Relaxed structures from a DFT study of Au on Mo's site in MoO3 (Pnma)

They can include metastable forms and reference structures, such as a clean host or a free molecule. Learned potentials proposed many of the starting structures, and made any amorphous part.

A periodic cell (AuMo31O96, charge -4, net moment 1 μB), relaxed in DD-RSH-CAM with forces of up to 0.30 eV/Å left:
128
Lattice="0 7.3568 -7.8071 0 -7.3568 -7.8071 -13.7642 0 0" pbc="T T T"
Mo -5.479 0.93 -13.992
O -3.853 0.924 -13.826
O -5.978 -0.913 -13.683
O -1.226 -0.933 -13.712
O -7.723 0.926 -13.677
O -9.879 -0.838 -13.584
Mo -8.261 -0.905 -13.352
O -12.438 0.912 -13.291
Mo -1.417 -0.909 -12.024
Mo -1.415 2.751 -12.026
O -3.046 -0.945 -11.852
O -5.707 -2.768 -11.806
O -5.643 0.932 -11.813
O -3.042 2.791 -11.834
O -0.929 -2.775 -11.708
O -10.809 -2.671 -11.69
O -8.088 -0.883 -11.669
O -1 0.923 -11.736
O -12.97 -0.962 -11.618
O -8.013 2.728 -11.646
O -12.941 2.804 -11.631
Mo -12.285 0.911 -11.51
Mo -12.413 -2.746 -11.39
O -10.651 0.882 -11.395
Mo -5.564 -2.807 -10.105
Mo -5.454 0.906 -10.113
Mo -5.46 4.586 -10.082
O -3.946 -2.652 -9.859
O -3.832 0.923 -9.909
O -3.84 4.593 -9.862
O -5.839 -4.629 -9.777
O -1.219 -4.588 -9.813
O -9.91 -4.2 -9.777
O -5.942 -0.863 -9.791
O -1.317 -0.916 -9.836
O -5.951 2.749 -9.771
O -1.292 2.756 -9.84
O -7.684 4.544 -9.792
O -12.53 -2.787 -9.692
O -7.605 -2.639 -9.718
O -12.689 0.923 -9.737
O -7.721 0.909 -9.739
O -9.851 2.785 -9.654
O -12.573 4.626 -9.697
O -9.822 -1.067 -9.603
Mo -8.231 2.698 -9.459
Mo -8.2 -1.003 -9.381
Mo -8.914 -5.197 -8.92
O -9.964 -6.232 -8.14
Mo -1.431 -4.598 -8.122
Mo -1.457 -0.909 -8.14
Mo -1.453 2.746 -8.147
Mo -1.426 6.439 -8.118
O -5.704 -6.445 -7.875
O -3.058 -4.467 -7.936
O -3.076 -0.866 -7.883
O -5.63 0.927 -7.872
O -3.078 2.724 -7.916
O -5.661 4.593 -7.867
O -3.046 6.292 -7.885
O -1.198 -6.436 -7.834
O -5.653 -2.745 -7.849
O -0.991 -2.702 -7.809
O -12.973 -0.926 -7.847
O -10.776 0.904 -7.809
O -0.957 0.921 -7.821
O -12.97 2.756 -7.846
O -8.042 2.761 -7.769
O -0.981 4.536 -7.811
O -13.052 6.281 -7.754
O -8.054 6.352 -7.76
O -13.038 -4.441 -7.741
O -8.023 -0.916 -7.657
O -8.065 -4.414 -7.589
O -10.817 -2.79 -7.574
Mo -12.405 0.914 -7.641
O -10.827 4.615 -7.635
Au -12.305 -6.453 -7.504
Mo -12.453 -2.748 -7.433
Mo -12.46 4.58 -7.446
Mo -5.472 -2.747 -6.17
Mo -5.487 0.924 -6.179
Mo -5.496 4.596 -6.17
O -3.85 -2.743 -5.96
O -5.958 -4.597 -5.869
O -1.244 -4.583 -5.91
O -5.953 -0.91 -5.854
O -1.242 -0.894 -5.904
O -12.584 0.916 -5.926
O -7.721 0.913 -5.855
O -3.871 0.954 -5.935
O -1.274 2.735 -5.899
O -6.001 2.763 -5.878
O -3.879 4.563 -5.948
O -9.903 2.737 -5.763
O -7.754 4.622 -5.84
O -9.884 -4.643 -5.663
O -12.674 -2.672 -5.727
O -7.72 -2.739 -5.744
O -9.889 -0.901 -5.72
O -12.671 4.517 -5.745
Mo -8.265 -0.9 -5.551
Mo -8.256 -4.582 -5.54
Mo -8.275 2.765 -5.542
Mo -1.41 -0.917 -4.216
Mo -1.413 2.757 -4.208
O -5.626 -2.77 -3.967
O -3.036 -0.908 -4.014
O -5.68 0.912 -3.97
O -3.035 2.744 -3.964
O -0.929 -2.743 -3.902
O -12.932 -0.891 -3.874
O -8.056 -0.91 -3.85
O -0.901 0.92 -3.893
O -12.932 2.734 -3.882
O -8.087 2.72 -3.899
O -10.789 -2.782 -3.815
O -10.764 0.919 -3.845
Mo -12.412 -2.766 -3.584
Mo -12.386 0.923 -3.592
Mo -5.502 0.928 -2.276
O -3.885 0.818 -2.055
O -5.999 -0.955 -1.968
O -1.253 -0.93 -2.007
O -9.855 -1.106 -1.888
O -7.776 0.825 -1.95
O -12.474 0.92 -1.903
Mo -8.238 -1.028 -1.651

A periodic cell (AuMo31O96, charge -5), relaxed in DD-RSH-CAM with forces of up to 0.16 eV/Å left:
128
Lattice="0 7.3568 -7.8071 0 -7.3568 -7.8071 -13.7642 0 0" pbc="T T T"
Mo -5.447 0.925 -13.995
O -3.823 0.931 -13.851
O -5.928 -0.907 -13.701
O -1.216 -0.934 -13.695
O -7.715 0.934 -13.68
O -9.86 -0.902 -13.479
Mo -8.229 -0.924 -13.379
O -12.554 0.94 -13.243
Mo -1.437 -0.92 -12.019
Mo -1.44 2.737 -12.019
O -3.077 -0.96 -11.87
O -3.08 2.785 -11.883
O -5.598 -2.731 -11.787
O -5.606 0.913 -11.822
O -0.961 -2.781 -11.705
O -7.976 -0.89 -11.687
O -1.036 0.906 -11.706
O -10.795 -2.74 -11.65
O -12.963 -0.969 -11.602
O -8.015 2.715 -11.648
O -12.997 2.789 -11.582
Mo -12.33 0.914 -11.5
Mo -12.422 -2.768 -11.419
O -10.69 0.931 -11.401
Mo -5.423 -2.737 -10.091
Mo -5.413 0.936 -10.12
Mo -5.516 4.655 -10.083
O -1.222 -4.621 -9.852
O -3.806 -2.748 -9.864
O -1.326 -0.918 -9.851
O -3.794 0.898 -9.913
O -5.946 -4.537 -9.763
O -7.628 -2.697 -9.768
O -5.92 -0.901 -9.773
O -5.884 2.699 -9.778
O -1.354 2.736 -9.844
O -3.899 4.515 -9.843
O -9.795 -4.365 -9.718
O -12.576 -2.813 -9.727
O -9.795 -0.958 -9.663
O -12.726 0.913 -9.685
O -7.67 0.926 -9.742
O -7.557 4.462 -9.699
O -12.533 4.634 -9.725
O -9.771 2.869 -9.617
Mo -8.193 -4.496 -9.437
Mo -8.182 -0.87 -9.427
Mo -8.156 2.816 -9.379
Mo -1.47 -0.92 -8.153
Mo -1.332 6.456 -8.15
Mo -1.322 -4.645 -8.149
Mo -1.479 2.734 -8.145
O -5.691 -6.403 -7.876
O -2.941 -4.454 -7.856
O -5.636 -2.72 -7.851
O -12.984 -0.933 -7.855
O -3.1 -0.902 -7.915
O -5.609 0.9 -7.859
O -3.104 2.697 -7.881
O -12.997 2.754 -7.852
O -5.621 4.595 -7.853
O -2.962 6.305 -7.895
O -1.099 -6.45 -7.836
O -13.076 -4.438 -7.786
O -0.984 -2.685 -7.835
O -10.767 0.919 -7.823
O -0.994 0.906 -7.813
O -1.006 4.505 -7.828
O -13.075 6.24 -7.771
O -8.046 -4.495 -7.727
O -10.851 -2.795 -7.651
O -8.024 -0.904 -7.739
Mo -12.405 0.91 -7.691
O -8.097 6.363 -7.675
O -7.992 2.716 -7.65
O -10.856 4.597 -7.574
Mo -12.494 -2.775 -7.463
Mo -12.499 4.583 -7.438
Au -11.452 -6.468 -7.132
Mo -5.47 -2.737 -6.157
Mo -5.457 0.926 -6.167
Mo -5.432 4.597 -6.171
O -12.604 0.912 -5.969
O -3.815 4.583 -5.968
O -5.951 -4.584 -5.872
O -1.202 -4.606 -5.884
O -3.856 -2.699 -5.936
O -1.308 -0.922 -5.914
O -3.843 0.878 -5.934
O -1.276 2.739 -5.914
O -5.919 2.76 -5.859
O -12.709 -2.724 -5.755
O -7.72 -2.739 -5.766
O -9.84 -0.897 -5.754
O -5.998 -0.907 -5.83
O -7.701 0.924 -5.795
O -7.699 4.599 -5.823
O -9.841 -4.62 -5.71
O -9.868 2.751 -5.707
O -12.717 4.536 -5.723
Mo -8.246 2.765 -5.559
Mo -8.219 -4.596 -5.522
Mo -8.238 -0.901 -5.436
Mo -1.425 -0.929 -4.222
Mo -1.422 2.751 -4.225
O -5.671 -2.742 -3.976
O -3.05 -0.905 -3.959
O -5.633 0.948 -3.96
O -3.052 2.737 -4.006
O -10.832 -2.842 -3.932
O -0.961 -2.755 -3.902
O -12.967 -0.928 -3.948
O -0.925 0.911 -3.945
O -12.949 2.741 -3.936
O -8.008 2.821 -3.868
O -8.16 -0.823 -3.757
O -10.748 0.876 -3.848
Mo -12.398 0.903 -3.672
Mo -12.439 -2.777 -3.615
Mo -5.472 0.923 -2.264
O -5.831 -0.88 -1.965
O -1.201 -0.922 -2.042
O -12.571 0.898 -2.031
O -3.858 1.018 -2.02
O -7.701 1.065 -1.987
O -9.892 -1.589 -1.945
Mo -8.87 -0.452 -1.349
O -9.98 0.678 -0.726

A periodic cell (AuMo31O96, charge -1), relaxed in r2SCAN+rVV10 with forces of up to 0.16 eV/Å left:
128
Lattice="0 7.3568 -7.8071 0 -7.3568 -7.8071 -13.7642 0 0" pbc="T T T"
Mo -5.407 0.911 -13.967
O -3.751 0.883 -13.811
O -1.292 -0.987 -13.737
O -5.945 -0.928 -13.656
O -7.742 0.922 -13.65
O -9.942 -0.862 -13.595
Mo -8.292 -0.916 -13.366
O -12.333 0.758 -13.432
Mo -1.443 -0.954 -12.006
Mo -1.413 2.72 -12.037
O -3.077 2.752 -11.932
O -5.664 -2.771 -11.789
O -3.102 -0.961 -11.806
O -5.644 0.923 -11.794
O -0.954 0.888 -11.757
O -0.918 -2.81 -11.699
O -12.877 -1.007 -11.725
O -12.82 2.76 -11.697
O -10.637 -2.757 -11.613
O -8.098 -0.933 -11.638
Mo -12.196 0.88 -11.557
O -8.058 2.771 -11.617
O -10.525 0.903 -11.476
Mo -12.298 -2.765 -11.4
Mo -5.421 -2.764 -10.065
Mo -5.417 0.918 -10.067
Mo -5.412 4.586 -10.066
O -3.766 -2.772 -9.917
O -3.761 0.924 -9.915
O -1.295 2.725 -9.874
O -3.756 4.545 -9.939
O -5.948 -4.602 -9.75
O -1.304 -4.605 -9.789
O -5.95 -0.92 -9.768
O -1.241 -0.949 -9.84
O -12.57 0.845 -9.791
O -7.786 0.92 -9.764
O -5.952 2.753 -9.752
O -7.78 -2.765 -9.749
O -12.459 -2.633 -9.68
O -12.534 4.607 -9.69
O -7.789 4.605 -9.744
O -9.954 -4.643 -9.642
O -9.957 -0.932 -9.637
O -9.97 2.789 -9.603
Mo -8.301 -4.602 -9.458
Mo -8.309 -0.918 -9.452
Mo -8.316 2.76 -9.453
Mo -1.549 -4.622 -8.067
O -12.864 -4.363 -8.093
Mo -1.478 -0.948 -8.119
Mo -1.506 2.716 -8.143
Mo -1.526 6.395 -8.095
O -3.141 -0.935 -7.959
O -3.193 6.296 -7.967
O -5.647 -6.445 -7.883
O -3.208 -4.517 -7.904
O -5.638 -2.748 -7.884
O -5.644 0.907 -7.888
O -12.91 2.726 -7.929
O -3.165 2.712 -7.941
O -5.628 4.59 -7.887
O -1.208 -6.468 -7.811
O -0.963 -2.761 -7.788
O -12.921 -0.888 -7.813
O -0.957 0.897 -7.823
O -1.005 4.509 -7.79
O -8.097 -4.617 -7.725
O -10.603 -2.503 -7.661
O -8.092 -0.91 -7.723
O -10.657 0.919 -7.743
O -8.076 2.749 -7.726
O -13.066 6.224 -7.701
O -8.028 6.457 -7.733
Mo -12.322 0.939 -7.583
O -10.696 4.607 -7.645
Au -12.208 -6.743 -7.544
O -11.628 -4.913 -7.527
Mo -12.266 -2.626 -7.494
Mo -12.36 4.511 -7.468
Mo -5.416 -2.752 -6.157
Mo -5.417 0.912 -6.161
Mo -5.414 4.586 -6.158
O -1.136 -4.618 -5.961
O -3.763 -2.72 -5.975
O -3.763 0.894 -5.993
O -3.763 4.567 -5.968
O -5.927 -4.598 -5.863
O -7.785 -2.758 -5.859
O -1.247 -0.902 -5.923
O -12.533 0.959 -5.854
O -1.225 2.685 -5.914
O -5.949 2.751 -5.858
O -7.784 4.598 -5.872
O -12.53 -2.72 -5.773
O -5.96 -0.919 -5.844
O -7.772 0.917 -5.846
O -9.939 -4.635 -5.681
O -9.968 -0.883 -5.689
O -9.968 2.739 -5.729
O -12.559 4.378 -5.739
Mo -8.315 2.758 -5.559
Mo -8.287 -4.599 -5.536
Mo -8.315 -0.916 -5.543
Mo -1.431 -0.943 -4.196
Mo -1.435 2.721 -4.191
O -5.668 -2.768 -3.982
O -3.091 -0.922 -4.005
O -5.627 0.921 -3.978
O -3.098 2.708 -4.034
O -0.902 -2.779 -3.924
O -12.864 -0.92 -3.91
O -10.637 -2.755 -3.754
O -8.085 -0.927 -3.812
O -10.668 0.9 -3.827
O -0.878 0.886 -3.836
O -8.083 2.765 -3.832
O -12.863 2.69 -3.737
Mo -12.303 -2.792 -3.603
Mo -12.308 0.875 -3.522
Mo -5.407 0.914 -2.251
O -3.754 0.92 -2.066
O -1.241 -0.982 -2.004
O -5.927 -0.927 -1.956
O -7.752 0.919 -1.965
O -12.346 0.714 -1.774
O -9.963 -0.846 -1.74
Mo -8.3 -0.912 -1.645

A periodic cell (AuMo31O96, charge -4, atomic moments summing to 1 μB), relaxed in r2SCAN+rVV10 with forces of up to 0.28 eV/Å left:
128
Lattice="0 7.3568 -7.8071 0 -7.3568 -7.8071 -13.7642 0 0" pbc="T T T"
Mo -5.421 0.912 -13.965
O -3.759 0.912 -13.825
O -5.927 -0.922 -13.66
O -1.267 -0.936 -13.727
O -7.745 0.91 -13.706
O -9.969 -0.857 -13.494
Mo -8.309 -0.933 -13.376
O -12.393 0.925 -13.351
Mo -1.471 -0.917 -12
Mo -1.477 2.754 -12
O -3.144 2.773 -11.863
O -5.614 -2.743 -11.779
O -3.135 -0.94 -11.838
O -5.639 0.912 -11.808
O -0.96 -2.769 -11.69
O -1.018 0.916 -11.725
O -8.111 2.723 -11.662
O -10.686 -2.719 -11.618
O -12.909 -0.956 -11.648
O -8.051 -0.88 -11.638
O -12.953 2.789 -11.641
Mo -12.241 0.928 -11.539
Mo -12.346 -2.75 -11.42
O -10.574 0.965 -11.416
Mo -5.41 -2.739 -10.052
Mo -5.415 0.936 -10.075
Mo -5.494 4.637 -10.069
O -3.752 -2.743 -9.871
O -3.755 0.929 -9.91
O -3.834 4.5 -9.872
O -1.279 -4.577 -9.819
O -7.72 -2.709 -9.808
O -1.296 -0.911 -9.84
O -5.924 2.721 -9.758
O -1.328 2.749 -9.838
O -5.952 -4.56 -9.75
O -9.946 -4.432 -9.687
O -12.544 -2.778 -9.687
O -5.927 -0.904 -9.745
O -12.641 0.92 -9.719
O -7.771 0.941 -9.745
O -7.645 4.532 -9.744
O -12.507 4.613 -9.687
O -9.957 -0.944 -9.628
O -9.927 2.951 -9.601
Mo -8.291 -4.509 -9.486
Mo -8.3 -0.855 -9.472
Mo -8.267 2.875 -9.425
O -9.933 -6.663 -8.187
Mo -1.497 -4.586 -8.09
Mo -1.501 -0.902 -8.112
Mo -1.506 2.747 -8.108
Mo -1.5 6.432 -8.095
O -5.676 -6.424 -7.88
O -3.158 -4.459 -7.893
O -5.644 -2.745 -7.871
O -3.164 -0.882 -7.926
O -5.622 0.913 -7.876
O -3.164 2.708 -7.886
O -12.94 2.763 -7.852
O -5.637 4.578 -7.859
O -3.166 6.32 -7.949
O -1.248 -6.435 -7.81
O -13.035 -4.454 -7.782
O -8.059 -4.522 -7.752
O -1.019 -2.702 -7.781
O -12.931 -0.914 -7.85
O -10.672 0.945 -7.778
O -0.979 0.921 -7.79
O -1.029 4.55 -7.783
O -13.018 6.293 -7.766
O -8.068 -0.928 -7.749
O -8.055 2.776 -7.665
Au -12.282 -6.421 -7.567
O -10.722 -2.805 -7.616
Mo -12.338 0.927 -7.645
O -10.717 4.656 -7.56
O -8.065 6.214 -7.619
Mo -12.393 -2.749 -7.479
Mo -12.388 4.597 -7.465
Mo -5.438 -2.754 -6.141
Mo -5.432 0.913 -6.149
Mo -5.418 4.586 -6.144
O -3.783 -2.715 -5.954
O -3.759 4.585 -5.97
O -5.938 -4.601 -5.853
O -1.249 -4.582 -5.916
O -1.289 -0.891 -5.904
O -12.549 0.924 -5.883
O -7.757 0.917 -5.866
O -3.776 0.887 -5.949
O -1.253 2.733 -5.909
O -9.971 -4.706 -5.783
O -7.792 -2.78 -5.847
O -5.968 -0.922 -5.845
O -5.922 2.75 -5.835
O -12.659 -2.687 -5.744
O -9.997 -0.901 -5.731
O -9.987 2.738 -5.707
O -12.649 4.519 -5.723
O -7.753 4.575 -5.744
Mo -8.319 -4.621 -5.578
Mo -8.327 2.736 -5.577
Mo -8.334 -0.93 -5.538
Mo -1.47 -0.913 -4.178
Mo -1.464 2.756 -4.187
O -5.684 -2.753 -3.995
O -3.129 -0.903 -3.971
O -5.646 0.931 -3.977
O -3.127 2.755 -4.029
O -10.723 -2.884 -3.911
O -0.97 -2.746 -3.881
O -12.898 -0.9 -3.897
O -8.11 -0.886 -3.858
O -0.941 0.922 -3.862
O -12.891 2.732 -3.886
O -10.648 0.908 -3.804
O -8.075 2.745 -3.841
Mo -12.359 -2.78 -3.619
Mo -12.313 0.913 -3.629
Mo -5.436 0.927 -2.249
O -3.779 1.023 -2.056
O -10.017 -1.385 -2.004
O -1.242 -0.934 -2.011
O -7.766 1.002 -1.99
O -5.788 -0.889 -1.94
O -12.466 0.916 -1.898
Mo -8.916 -0.394 -1.206
